r2SCAN run on LaNbSn2 [Cmcm] finished: calculated band gap = 0.00 eV
r2SCAN+rVV10 run on HgThMoSe6 [P2_1, no. 4] finished: calculated band gap = 0.00 eV
r2SCAN+U run on MgMn5Ti(PO4)6 [P1] finished: shear modulus = 39 GPa, Young's modulus = 104 GPa
r2SCANh run on spinel CdGa2O4 [Fd-3m] finished: calculated least direct gap = 3.35 eV, density = 6.63 g/cm³, energy above competing phases = -13 meV/atom [lab value: band gap = 3.5 eV (powder, diffuse reflectance), density = 6.62 g/cm³ (spinel, X-ray density)]
r2SCAN run on Bi8IrO15 [Cm, no. 8] finished: magnetic moment = 0.00 μB/atom
r2SCAN run on VAsO5 (vanadyl arsenate) [C2, no. 5] finished: formation energy = -1.54 eV/atom
diffusion Monte Carlo on cohesion (with LDA's fixed nodes, against r2SCAN+rVV10) run on BeSO4 [I-4] finished: correction by diffusion Monte Carlo to the cohesive energy = -0.21 eV per atom
r2SCAN+U run on YNi2F7 [Pnma, no. 62] finished: formation energy = -3.14 eV/atom
r2SCAN+U+rVV10 run on PtTiSF6 [P2_1, no. 4] finished: calculated least direct gap = 1.49 eV
r2SCAN+rVV10 run on InS (indium monosulfide) [C2/m, no. 12] finished: volume = 26.6 Å³/atom [lab value: InS (Pnnm): volume = 23.29 Å³/atom (diffraction)]
r2SCAN run on CuAl2-type iron distannide(312) surface finished: work function = 4.25 eV
r2SCAN+U run on NiGe2O5 [P1, no. 1] finished: formation energy = -1.70 eV/atom
r2SCAN run on Co8Ni3Pt5(114) surface [P4/mmm, no. 123] finished: surface energy = 1.90 J/m2
r2SCAN run on SnNbO3F(110) surface [Pna2_1, no. 33] finished: ionization potential = 6.07 eV
r2SCAN+rVV10 run on TiSn3O5 [C2/c, no. 15] finished: volume = 16.7 Å³/atom
r2SCAN run on YThMn4Ge4 [P4/mmm, no. 123] finished: volume = 18.5 Å³/atom